Simulation summary

1. C₅HfTa₃W in I4mm: DFT (r2SCAN) volume 11.2 Å³/atom
2. Be₃STe₃Zn in R3m: optPBE-vdW volume 22.4 Å³/atom
3. Y2Ag2Sn in P4/mbm: DFT (r2SCAN) volume 23.7 Å³/atom
4. TaAg2 in P6/mmm: PET-OMat-S (machine-learned potential) volume 17.4 Å³/atom
5. AlBaBiO₆Pb in F4̄3m: SG4 volume 13.0 Å³/atom
6. Pd5PtSn8 in P2/m: MACE-MPA-0 (machine-learned potential) volume 22.1 Å³/atom
7. Nb₃S₂ in I4/mmm: r²SCAN+D3(BJ) volume 16.8 Å³/atom
8. AgBSe₂ in I4̄2d: PET-MAD-S 1.6+D3(BJ) (machine-learned potential) volume 18.8 Å³/atom
9. AlIn5Ga2Te4Se4 in Pm: HSE06+D3 volume 31.2 Å³/atom
10. zinc-blende MgS: AFQMC volume 22.5 Å³/atom [observed: MgS (Fm-3m): volume = 17.61 Å³/atom (diffraction)]
11. AsCuMg in P6₃mc: DFT (r2SCAN) volume 16.3 Å³/atom [observed: AsCuMg (P4/nmm): volume = 16.31 Å³/atom (diffraction)]
12. Al₂Ni in Fm3̄m: MACE-MPA-0 (machine-learned potential) volume 15.2 Å³/atom
13. Mg3Pd2Ag3 in P-62m: DFT (r2SCAN) volume 17.2 Å³/atom
14. CF₂N₂Sr₂ in P3̄m1: r²SCAN+SOC volume 16.8 Å³/atom
15. AgCa₂PdZn in C2/c: DFT (r2SCAN) volume 22.4 Å³/atom
16. Pb2CdSnTe4 in R3m: DFT (r2SCAN) volume 32.5 Å³/atom
17. AlC₂Fe₂GaLa₄ in I4/mmm: MACE-MPA-0 (machine-learned potential) volume 21.2 Å³/atom
18. cubic BaNbO₃: SevenNet-0 (machine-learned potential) volume 14.3 Å³/atom [observed: volume = 13.18 Å³/atom (diffraction)]
19. Mn5CuGe2 in Amm2: DFT (PBEsol) volume 11.7 Å³/atom
20. F₆RbTc in R3̄m: DFT (PBEsol) volume 16.3 Å³/atom
21. MgZnSi2O6 in C2/c: MACE-MPA-0 (machine-learned potential) volume 11.5 Å³/atom
22. GaN₃Sc₂ in Imm2: hybrid DFT (HSE06) volume 13.4 Å³/atom
23. AcCsTe₂ in Cmcm: MACE-MPA-0 (machine-learned potential) volume 47.0 Å³/atom
24. WO2 in Fddd: DFT (PBEsol) volume 10.7 Å³/atom [observed: WO2 (P21/c): volume = 11.09 Å³/atom (diffraction)]